First-principles data

Compound	Symmetry	System	Theory	Remark	Result	lab value
Ag3PSe4	Pmn21	-	rev-vdW-DF2	-	theoretical largest gap near E$_{F}$ 0.335 eV; theoretical energy gap between occupied and unoccupied states 0.335 eV	-
rubidium vanadium nitride RbVN$_{2}$	Fd-3m	-	HSE06 hybrid DFT	-	theoretical largest gap near E$_{F}$ 1.283 eV; theoretical energy gap between occupied and unoccupied states 1.283 eV	-
thortveitite-type Sc2Ge2O7	C2/m	Li substituting for Ge, 25% Li	HSE06 hybrid DFT	-	theoretical largest gap near E$_{F}$ 2.995 eV; theoretical energy gap between occupied and unoccupied states 2.754 eV; total spin moment m$_{s}$ of the cell 3 Bohr magnetons; largest local magnetic moment (spin contribution) 0.860 Bohr magnetons	-
Cs4ClI3	Cmmm	-	HSE06 hybrid DFT	-	theoretical largest gap near E$_{F}$ 4.809 eV; theoretical energy gap between occupied and unoccupied states 4.809 eV	-
Lu2AlNbO7	Cm	neutral O vacancy (site 4 of 5), 33-atom cell	RS-DDH	-	theoretical largest gap near E$_{F}$ 3.820 eV; theoretical energy gap between occupied and unoccupied states 3.820 eV	-
osmium ruthenium phosphide OsRuP$_{4}$	P2/m	Mn substitutional on Ru, 1 in 8	HSE06 hybrid DFT	-	theoretical largest gap near E$_{F}$ 1.025 eV; theoretical energy gap between occupied and unoccupied states 1.025 eV; total spin moment m$_{s}$ of the cell 1 Bohr magnetons; largest local magnetic moment (spin contribution) 1.461 Bohr magnetons	-
aluminum arsenide AlAs	-	-	DD-RSH-CAM	-	theoretical largest gap near E$_{F}$ 2.268 eV; theoretical energy gap between occupied and unoccupied states 2.268 eV	band gap = 2.15 eV (zinc blende, 300 K, indirect)
chalcopyrite CuGaS$_{2}$	-	Pt substitutional on Ga, 1 in 8	DD-r2SCANH	doubtful: the run may have ended in a false, metastable or unconverged electronic or spin state	theoretical largest gap near E$_{F}$ 1.078 eV; theoretical energy gap between occupied and unoccupied states 0.000 eV; total spin moment m$_{s}$ of the cell 1 Bohr magnetons; largest local magnetic moment (spin contribution) 0.389 Bohr magnetons	undoped CuGaS2 (I-42d): band gap = 2.33 eV
SnGe$_{9}$Si$_{2}$	P-4m2	In substitutional on Sn, 1 in 4	HSE06 hybrid DFT	-	theoretical largest gap near E$_{F}$ 0.372 eV; theoretical energy gap between occupied and unoccupied states 0.000 eV	-
SiO2	Cc	-	HISS	-	theoretical largest gap near E$_{F}$ 8.392 eV; theoretical energy gap between occupied and unoccupied states 8.392 eV	SiO2 (phase not stated): band gap = 9.0 eV (indirect)
MgCd3SeTe3	Amm2	As substituting for Se, 1 in 4	HSE06 hybrid DFT	-	theoretical largest gap near E$_{F}$ 1.430 eV; theoretical energy gap between occupied and unoccupied states 0.000 eV	-
gallium sulfide GaS	R-3m	Be substitutional on S, 1 in 14	GW (G0W0@r2SCAN)	-	theoretical largest gap near E$_{F}$ 2.114 eV; theoretical energy gap between occupied and unoccupied states 2.114 eV	GaS (3-layer polytype, R-3m): band gap = 2.55 eV (film, room-temperature photoluminescence)